{"formula": "AlTiTaO6", "sg": "P42nm", "xc": "HSE06", "calculated direct band gap [eV]": 3.621}
{"formula": "CaCdGe2As4", "sg": "P1", "xc": "HSE06", "calculated direct band gap [eV]": 0.728, "hole effective mass mh* harmonically averaged over directions [mₑ]": 0.229}
{"formula": "MgIn2SnN4", "sg": "I-42m", "xc": "M06-SX", "calculated direct band gap [eV]": 1.628}
{"formula": "CdPb2SnS4", "sg": "C2/m", "case": "in the MgPb2SnS4 lattice", "xc": "HSE06", "calculated direct band gap [eV]": 0.967}
{"formula": "sodium lanthanum titanate", "sg": "P4/mmm", "xc": "r2SCANh", "calculated direct band gap [eV]": 3.481}
{"formula": "Ba2Cu2STeF2", "sg": "P4mm", "xc": "HSE06", "calculated direct band gap [eV]": 2.383}
{"formula": "silicon phosphide", "sg": "R-3m", "xc": "HSE06+D3(BJ)", "calculated direct band gap [eV]": 2.741, "experiment": "SiP (Cmc21): band gap 1.71 eV"}
{"formula": "C4H5N3O2", "sg": "P1", "case": "P = 4 GPa", "xc": "MVS", "calculated direct band gap [eV]": 2.448}